When AlCrMnVO6 (space group R3) is calculated with DFT (r2SCAN), the maximum local spin moment is 3.779 μ_B.
When rutile VO2 (001) (4.2 Å film) is calculated with hybrid DFT (HSE06), the maximum local spin moment is 0.959 μ_B.
When Fe3MnF8 (space group Cmmm) is calculated with DFT (PBEsol) (remark: not the ground state), the maximum local spin moment is 4.463 μ_B.
When CoCdF4 (010) (space group Cmmm) (13.9 Å film) is calculated with RPBE, the maximum local spin moment is 2.722 μ_B.
We ran hybrid DFT (HSE06) on a sheet of ReNa2I3Br3 and found that its maximum local spin moment is 2.663 μ_B.
We ran PBE+U on CrNaF4 (space group P2/m) and found that its maximum local spin moment is 2.947 μ_B.
We ran DFT (r2SCAN) on TaCrO4 (110) (space group I41md) (4.6 Å film) and found that its maximum local spin moment is 2.341 μ_B.
We ran PBE+U on NbTaV2O8 (space group Imm2) and found that its maximum local spin moment is 1.819 μ_B.
When N substituting for O (N_O) in SiO2 (space group I41/amd) (12.5% N) is calculated with DFT (PBE) (remark: doubtful), the maximum local spin moment is 0.292 μ_B.
When N substituting for O (site 4 of 4) in Bi2TiWO8 (space group C2) (6.25% N) is calculated with DFT (PBE) (remark: doubtful), the maximum local spin moment is 0.500 μ_B.
We ran PBE+U on GaAlFeMnF10 (space group Cm) and found that its maximum local spin moment is 4.706 μ_B.
When a sheet of CrSiS3 is calculated with hybrid DFT (HSE06) (remark: not the ground state), the maximum local spin moment is 3.124 μ_B.
We ran DFT (LDA) on Co substituting for Cu in NiCu (space group P-6m2) (5.56% Co) (remark: doubtful) and found that its maximum local spin moment is 1.614 μ_B.
We ran DFT (PBEsol) on a neutral Ti monovacancy (V_Ti) in TiSiC2 (space group R3m) (28-atom cell) and found that its maximum local spin moment is 0.651 μ_B.
We ran DFT (PBEsol) on Cr2SrBaO6 (space group Fm-3m) and found that its maximum local spin moment is 1.580 μ_B.
We ran DFT (PBE) on NiSb2O4 (space group P42/mbc) (remark: not the ground state) and found that its maximum local spin moment is 1.562 μ_B.
We ran PW91 on Ti2NiCoO6 (space group R3) (remark: not the ground state) and found that its maximum local spin moment is 2.495 μ_B.
When spinel Cr2CdS4 is calculated with DFT (PBEsol), the maximum local spin moment is 2.712 μ_B. Experiment gives it an ordered moment of 3 μB (normal cubic spinel, single crystal, for Cr, 2 K, SQUID magnetometry).
When a neutral Cd monovacancy (V_Cd) in cubic CdTe (32-atom cell) is calculated with hybrid DFT (HSE06), the maximum local spin moment is 0.163 μ_B.
We ran PW91 on Zn substituting for Ga (Zn_Ga) (site 2 of 3) in Nb3Ga3N8 (space group Pm) (1 in 6) and found that its maximum local spin moment is 0.159 μ_B.
When a sheet of scacchite (MnCl2) (3 layers) is calculated with HSEsol (remark: not the ground state), the maximum local spin moment is 4.555 μ_B.
When Mg7Ge7CN13 (space group R3) is calculated with DFT (PBEsol), the maximum local spin moment is 0.266 μ_B.
We ran PBE+D3(BJ) on B substituting for C (B_C) in otavite (CdCO3) (12.5% B) and found that its maximum local spin moment is 0.202 μ_B.
We ran r²SCAN+rVV10 on FeCsS2 (space group Imm2) and found that its maximum local spin moment is 3.268 μ_B.
We ran DFT (LDA) on a sheet of V2NiO6 (space group C2/m) (1 layer) and found that its maximum local spin moment is 1.454 μ_B.
When GdRbSe2 (11-20) (space group R-3m) (8.4 Å film) is calculated with DFT (PBEsol), the maximum local spin moment is 6.791 μ_B.
We ran DFT (PBEsol) on a neutral Ge monovacancy (V_Ge) (site 1 of 2) in SnGe3O8 (space group Cmmm) (24-atom cell) (remark: doubtful) and found that its maximum local spin moment is 0.348 μ_B.
We ran hybrid DFT (HSE06) on VTi3O8 (space group Cmmm) and found that its maximum local spin moment is 0.790 μ_B.
We ran DFT (LDA) on a neutral As-on-In antisite in In4Sb3As (space group P-43m) (32-atom cell) and found that its maximum local spin moment is 0.000 μ_B.
We ran DFT (LDA) on Ni2MgO4 (space group I41/a) and found that its maximum local spin moment is 0.719 μ_B.
When a neutral Sn interstitial in SnSi3C4 (space group P-43m) (32-atom cell) is calculated with DFT (PBEsol), the maximum local spin moment is 0.000 μ_B.
When NiCs2O2 (space group I4/mmm) is calculated with PBE+U, the maximum local spin moment is 1.430 μ_B.